Calculated properties

compound  symmetry  case  functional  remark  result  lab value
In₃CuK₂Se₆  No. 15  on the r2SCAN+rVV10 structure  r2SCANh  -  calculated direct band gap 1.78 eV  -
ferroelectric tin hexathiohypodiphosphate  -  -  r2SCAN, corrected for spin-orbit coupling  -  ΔH_f -0.41 eV per atom  -
orthorhombic strontium metaplumbate  No. 62  -  r2SCAN+D4  -  ΔH_f -1.98 eV per atom  formation enthalpy = -949.4 kJ/mol (powder, 298.15 K, isoperibol solution calorimetry in 6M HCl)
RbTi₂P₃O₁₂  No. 167  -  r2SCAN+rVV10  -  second-order elastic constant C33 244 GPa; second-order elastic constant C44 86.9 GPa; second-order elastic constant C66 51.9 GPa  -
rock-salt EuS  Fm-3m  -  optB86b-vdW  -  transverse optical phonon frequency at the Γ point 214 1/cm  zone-centre TO phonon = 178.4 cm⁻¹ (cubic, IR measurement)
Bi₅Ti₃Cs  No. 191  -  HSE06+D3  -  ΔH_f -0.36 eV per atom  -
CdI2-type manganous iodide  -  -  r2SCANh  in its own antiferromagnetic order  magnetization M 0.00 Bohr magnetons per atom  -
AlMnCu₂ Heusler alloy  -  -  optB86b-vdW  -  lattice parameter a 5.891 Å  a = 5.9 Å
Mn₂BaSb₂  No. 139  -  r2SCAN, corrected for spin-orbit coupling  -  ΔH_f -0.75 eV per atom  -
β-plumbic oxide  -  -  DFT (LDA)  -  ΔH_f -1.10 eV per atom  formation enthalpy = -66.3 kcal/mol (298 K)
cubic BaF2  Fm-3m  -  DFT (LDA)  -  second-order elastic constant C33 106 GPa; second-order elastic constant C44 29.1 GPa; second-order elastic constant C66 29.1 GPa  C44 = 25.3 GPa (frankdicksonite, single crystal, 298 K)
Ti2AlC MAX phase  P63/mmc  -  optB86b-vdW  the same as without the splitting, since it is a metal in optB86b-vdW  NAC-corrected ω_max at Γ 651 1/cm  -
chalcopyrite AgGaSe2  I-42d  -  HSEsol  -  volume 24.1 Å3/atom  volume = 24.42 Å³/atom (diffraction)
K3SbS4  Cmc21  -  r2SCAN+rVV10  the highest polar mode's  transverse optical phonon frequency at the Γ point 374 1/cm  -
InVO₄ (indium orthovanadate)  No. 63  -  MS2, Reuss's bound, as under hydrostatic pressure  -  bulk modulus B 77 GPa  bulk modulus = 69 GPa (powder, synchrotron X-ray diffraction in a diamond-anvil cell)
zircon-type cerium(III) vanadate  -  -  optB88-vdW  -  shear modulus of a randomly oriented polycrystal 40.1 GPa; E (polycrystalline average) 107 GPa; ν (polycrystalline) 0.334; second-order elastic constant C11 198 GPa; second-order elastic constant C12 25.4 GPa; second-order elastic constant C13 67.4 GPa  -